DFT results

Task: estimate the DFT-PBEsol result for NiPd2Pt3Co4(110) (P4/mmm, No. 123) (5.6 Å thick).
Answer: work function 5.15 eV

Task: estimate the PBEsol+DMFT result for a Cr dopant on an Al site (Cr_Al) in D03 AlCu3 (substitution level 1/8).
Answer: largest lasting moment of a d shell in the paramagnet 4.085 μB and largest instantaneous moment of a d shell 4.205 μB

Task: estimate the DFT-HSE06 result for ordered Nb2W2.5Mo0.5(101) (P4/mmm, No. 123) (12.5 Å thick) (remark: doubtful: it includes the strain energy of another functional's geometry).
Answer: surface energy 3.72 J/m2

Q: What does mBJ give for CuSiO3 (Pmma) (remark: not the ground state)?
A: The calculated gap between filled and empty levels is 3.243 eV.

When PtS2 (1T layered, P-3m1) is measured, the band gap is 1.03 eV (few layers, film, 3.8 nm, 77 K, STS).
Task: estimate the DFT (LDA) result for a 2D sheet of platinum disulphide (Pbca, No. 61) (3-layer slab).
Answer: calculated band gap 1.20 eV

Task: estimate the DFT-r2SCAN result for CuPt3(110) (P4/mmm, No. 123) (5.8 Å thick).
Answer: surface energy 2.07 J/m2

Q: What does EV93 give for the (010) surface of Li4CuNCl2 (Immm) (14.7 Å film)?
A: The work function is 1.77 eV.

Task: estimate the DFT-HSE06 result for a B dopant on a C site (B_C) in antiperovskite ZnNi3C (substitution level 1/8).
Answer: density of states within about 0.4 eV of the Fermi level 0.515 states/eV per atom

Q: What does DFT-HSE06 give for a neutral Ac vacancy in AcAuAsH (P3m1) (32-atom cell)?
A: The calculated widest gap near the Fermi level is 0.207 eV and the calculated gap between filled and empty levels is 0.000 eV.

Task: estimate the DFT-r2SCAN result for Al substituting for In in AgCd2InS4 (I-42m) (1 in 5).
Answer: substitution energy -1.32 eV

Task: estimate the PET-OMAD-S (machine-learned potential) result for Sr2LaIr6Si6 (Fmmm).
Answer: volume 17.4 Å³/atom

Task: estimate the DFT-PBEsol result for a neutral Te vacancy (V_Te) in a sheet of SnTeS4 (relative to the pure elements, supercell of 36 atoms).
Answer: formation energy 3.54 eV

Task: estimate the r2SCAN+rVV10 result for Cu4Mn3Ge2(10-10) (P-62m, No. 189) (17.9 Å thick).
Answer: net magnetic moment 1.25 μB/atom

Q: What does DFT-r2SCAN give for Ca2Pt3ZnSi4 (P-4m2)?
A: The lattice constant a is 4.163 Å and the lattice constant c is 10.05 Å.

Task: estimate the DFT (LDA) result for the (010) surface of ZrMoN2 (Pnma) (6.1 Å film).
Answer: work function 3.53 eV

Q: What does SCAN+rVV10 give for ordered LiMg0.5Zn0.5N(11-20) (R3m, No. 160) (8.7 Å thick)?
A: The ionization energy is 4.05 eV.